Task: estimate the DFT (LDA) result for TaNbWMo [No. 139].
Answer: density of states within about 0.4 eV of the Fermi level 0.709 states/eV per atom

As measured, unstrained MgCO3 (R-3c) has a thermal conductivity of 7.32 W/(m K) (polycrystal, 99% dense, 308 K, steady state). As measured, unstrained MgCO3 (magnesite, R-3c) has a thermal conductivity of 5.82 W/(m K) (298 K, natural) and a thermal conductivity of 5.83 W/(m K) (polycrystal, 298 K).
Task: estimate the DFT (PBEsol) result for MgCO3 [P321] (-1% uniaxial strain along [0001]).
Answer: lowest optical phonon at the zone centre (negative if imaginary) 127.6 cm⁻¹, mean lattice thermal conductivity at 300 K 9.496 W/(m K), lattice thermal conductivity across the c axis at 300 K 9.956 W/(m K), lattice thermal conductivity along the c axis at 300 K 8.578 W/(m K) and mean lattice thermal conductivity at 300 K with a single isotope of each element 9.595 W/(m K)

Q: What does DFT (r2SCAN) give for MgZnGeSe3S [No. 1]?
A: The formation energy is -0.8 eV per atom.

Task: estimate the MACE-MPA-0 (machine-learned potential) result for Rb2Ga2SiGe [No. 187] (+3% biaxial strain in the (0001) plane, other dimensions held).
Answer: lowest optical phonon at the zone centre (negative if imaginary) 38.97 cm⁻¹

Task: estimate the DFT (PBEsol) result for ScIn3S6 [R3].
Answer: static dielectric constant 21

Q: What does MACE-MPA-0 (machine-learned potential) give for LaRuP [No. 129] (remark: doubtful: it relaxed to a cell whose proportions differ from the given one's by over 8%)?
A: The shear modulus (Hill average) is 34.21 GPa, the Young's modulus (Hill average) is 85.72 GPa, the elastic constant C11 is 182.3 GPa, the elastic constant C12 is 80.71 GPa, the elastic constant C13 is 44.29 GPa and the elastic constant C33 is 34.81 GPa.

Q: What does MACE-MPA-0 (machine-learned potential) give for TiV3Ru4 [No. 123]?
A: The shear modulus (Hill average) is 70.50 GPa, the Young's modulus (Hill average) is 191.7 GPa, the elastic constant C11 is 336.4 GPa, the elastic constant C12 is 153.6 GPa, the elastic constant C13 is 195.7 GPa and the elastic constant C33 is 288.6 GPa.

Q: What does DFT (r2SCAN) give for ScZn2SbS3O3 [P1]?
A: The mean electron effective mass is 1.04 electron masses.